At the r2SCAN meta-GGA level, MgGa2SiP4 [I-42m] shows a mean atomic volume of 20.6 Å³/atom.
At the r2SCAN+rVV10 level, cupric sulfide [P-3m1] shows a mean atomic volume of 17.0 Å³/atom. As measured, CuS (P63/mmc) has a volume of 17.01 Å³/atom (diffraction).
At the r2SCAN meta-GGA level, Cu3SiO3 [P1] shows a mean atomic volume of 12.8 Å³/atom.
According to HSE06 hybrid DFT, V6SiO8 [P63mc] has a mean atomic volume of 10.0 Å³/atom.
At the r2SCAN+U level, Cs2BiCu3F11 [Pm] shows a mean atomic volume of 16.7 Å³/atom.
At the r2SCAN+U level, Mn2CrWO6 [P1] shows a mean atomic volume of 11.2 Å³/atom.
According to r2SCAN meta-GGA, MgRu5 [P312] has a mean atomic volume of 14.9 Å³/atom.
At the r2SCAN meta-GGA level, SrTeF6 [P21/c] shows a mean atomic volume of 16.5 Å³/atom.
At the r2SCAN+rVV10 level, La2Zn3P4 [P63/mmc] shows a mean atomic volume of 21.8 Å³/atom.
According to r2SCAN+rVV10, FeCoRhSbAs4 [Pc] has a mean atomic volume of 16.8 Å³/atom.
At the r2SCAN meta-GGA level, AuBO2 [Pnma] shows a mean atomic volume of 18.4 Å³/atom.
According to r2SCAN meta-GGA, TiNbMn2 [Fm-3m] has a mean atomic volume of 13.7 Å³/atom.